Simulation summary

1. HfMnAs (space group Pnma): r2SCAN+rVV10 mean atomic volume 15.8 Å³/atom
2. CoTi7(CO3)16 (space group P-1): r²SCAN mean atomic volume 11.5 Å³/atom
3. Sb24BAs7S48 (space group Cm): r2SCAN+D4 mean atomic volume 24.3 Å³/atom
4. Ti3B3N (space group Cmcm): r2SCAN+rVV10 mean atomic volume 9.4 Å³/atom
5. Hg2TeSe (space group R3m): r2SCAN+rVV10 mean atomic volume 31.8 Å³/atom
6. Li2PtIn (space group F-43m): r²SCAN mean atomic volume 15.8 Å³/atom
7. Ni (space group Fm-3m), no spin: r2SCAN+rVV10 mean atomic volume 10.3 Å³/atom; vs experimental value: Ni (Fm-3m): volume 10.94 Å³/atom (diffraction)
8. K2Y2B2TeO10 (space group P2_1/c): r²SCAN mean atomic volume 12.7 Å³/atom
9. La2Rh2In (space group C2/c): r²SCAN mean atomic volume 23.6 Å³/atom
10. TaMn2B4 (space group Immm): r²SCAN mean atomic volume 8.8 Å³/atom
11. Pa5Sc3 (space group P4/mmm): r²SCAN mean atomic volume 24.8 Å³/atom
12. Rb2NaCrO3(OH)3 (space group R3), no spin: r²SCAN mean atomic volume 12.1 Å³/atom
13. MgAg3In3 (space group R3m): r²SCAN mean atomic volume 21.2 Å³/atom
14. NiPd4Al (space group Cmmm): r²SCAN mean atomic volume 13.9 Å³/atom
15. ErAgTe2 (space group P-42_1m): r2SCAN+rVV10 mean atomic volume 28.6 Å³/atom
16. BeTe (space group F-43m): HSE06 mean atomic volume 22.4 Å³/atom
17. Fe5Co4 (space group I4/mmm): r²SCAN mean atomic volume 11.4 Å³/atom
18. Ag2InGaTe2Se2 (space group C2): r2SCAN+rVV10 mean atomic volume 28.8 Å³/atom
19. SrNi4O8 (space group R-3m): r2SCAN+U mean atomic volume 12.8 Å³/atom
20. double perovskite calcium orthotellurate: HSE06 mean atomic volume 13.0 Å³/atom
21. BaAl2O4 (barium aluminate) (space group P2_1/c): r²SCAN mean atomic volume 14.8 Å³/atom; vs experimental value: BaAl2O4 (P6322): volume 14.82 Å³/atom (diffraction)
22. Sr8LuHf7N16 (space group C2/m): r2SCANh mean atomic volume 14.4 Å³/atom
23. Ba24Hf5RuO36 (space group P-3): r²SCAN mean atomic volume 18.1 Å³/atom
24. CuNi7S16 (space group P-1): HSEsol mean atomic volume 15.2 Å³/atom
25. Ba3Fe3Ge2NbO14 (space group P321): r2SCANh mean atomic volume 14.8 Å³/atom
26. Zr4RhCd (space group P4/mmm): r²SCAN mean atomic volume 20.9 Å³/atom
27. TaPdGa (space group P63/mmc), no spin: r²SCAN mean atomic volume 15.6 Å³/atom
28. Ni4Nb2O9 (space group Pbcn): r²SCAN mean atomic volume 10.5 Å³/atom; vs experimental value: volume 10.57 Å³/atom (diffraction)
29. Ba3Bi2MgO9 (space group P63/mmc): r2SCAN+rVV10 mean atomic volume 15.1 Å³/atom
30. CaSc4Au5 (space group P4/mmm): r²SCAN mean atomic volume 20.1 Å³/atom
31. HfCuGe (space group I4/mmm): r²SCAN mean atomic volume 15.9 Å³/atom
32. Zn3Sb2O8 (space group C2/c): r²SCAN mean atomic volume 12.2 Å³/atom